When Sc replacing Ti (Sc<sub>Ti</sub>) in Cu3Au-type TiIr<sub>3</sub> (sublattice concentration 1/8) is calculated with r2SCAN+SOC, the mean density of states in a window of roughly ±0.4 eV centred on E<sub>F</sub> is 0.724 states/eV per atom.
We ran rVV10 on UHg<sub>2</sub> [P6/mmm] and found that its mean density of states in a window of roughly ±0.2 eV centred on E<sub>F</sub> is 1.233 states/eV per atom, its mean magnitude of the group velocity on the Fermi surface is 2.109 10⁵ m/s, its near-E<sub>F</sub> spin polarization is 60.77 % and its maximum spin magnetic moment on a single atom is 2.955 Bohr magnetons.
When Mg<sub>2</sub>Pd<sub>3</sub>Cu<sub>3</sub> [Pmmm] is calculated with TM, the mean density of states in a window of roughly ±0.4 eV centred on E<sub>F</sub> is 0.257 states/eV per atom.
When Cr replacing Ge (Cr<sub>Ge</sub>) in alpha-GeTe (doped with 6.25% chromium) is calculated with PBEsol+SOC, the total spin moment per cell is 4.011 Bohr magnetons, the maximum spin magnetic moment on a single atom is 3.663 Bohr magnetons and the max. abs. orbital moment on a single atom is 0.011 Bohr magnetons.
We ran DFT (r2SCAN) on Al replacing C (Al<sub>C</sub>) in Ba<sub>3</sub>RhC<sub>3</sub>N<sub>3</sub> [P6<sub>3</sub>/m] (sublattice concentration 1/12) (remark: doubtful) and found that its calculated maximum bandgap in the neighbourhood of the Fermi energy is 0.623 eV.
When neutral antisite Mg on the Ta sublattice (Mg<sub>Ta</sub>) in Mg<sub>4</sub>Ta<sub>3</sub>MnN<sub>8</sub> [R-3m] (32-atom cell, μ<sub>i</sub> = μ<sub>i</sub>(pure element)) is calculated with DFT (PBEsol), the energy of formation is 0.79 eV.
When CoRh<sub>3</sub>Ni<sub>4</sub>Cu<sub>6</sub> [Pm] is calculated with DFT (PBEsol), the mean density of states in a window of roughly ±0.4 eV centred on E<sub>F</sub> is 1.024 states/eV per atom, the near-E<sub>F</sub> spin polarization is -37.36 %, the maximum spin magnetic moment on a single atom is 1.544 Bohr magnetons and the alloy formation enthalpy from the R-3m parent compounds Co<sub>2</sub>Ni<sub>2</sub>Cu<sub>3</sub> and Rh<sub>2</sub>Ni<sub>2</sub>Cu<sub>3</sub> is 3.084 meV atom⁻¹.
Experiment gives undoped HgO (Pnma) a band gap of 2.19 eV (powder, photoconductivity). We ran HSE06+D3(BJ) on H replacing O (H<sub>O</sub>) in cinnabar-type HgO (doped with 3.7% hydrogen) and found that its calculated maximum bandgap in the neighbourhood of the Fermi energy is 2.484 eV and its calculated HOMO-LUMO gap is 0.000 eV.
We ran hybrid DFT (HSE06) on Tl replacing Sn (Tl<sub>Sn</sub>) in SnSb<sub>2</sub>Te<sub>4</sub> [R-3m] (sublattice concentration 1/4) and found that its calculated maximum bandgap in the neighbourhood of the Fermi energy is 0.381 eV and its calculated HOMO-LUMO gap is 0.000 eV.
We ran MACE-MPA-0 (machine-learned potential) on La<sub>2</sub>Fe<sub>4</sub>AsPN<sub>2</sub> [Amm2] and found that its volume is 14.0 Å3/atom.
We ran DFT (LDA) on Na replacing Sr (Na<sub>Sr</sub>) in SrHg<sub>3</sub> [P6<sub>3</sub>/mmc] (sublattice concentration 1/6) and found that its energy of substitution is 0.83 eV.
We ran DFT (r2SCAN) on a neutral Se vacancy defect (Vac<sub>Se</sub>) (6-fold site) in SrAg<sub>5</sub>Se<sub>4</sub> [Immm] (30-atom cell, μ<sub>i</sub> = μ<sub>i</sub>(pure element)) (remark: doubtful: it includes the strain energy of another functional's geometry) and found that its energy of formation is 1.63 eV.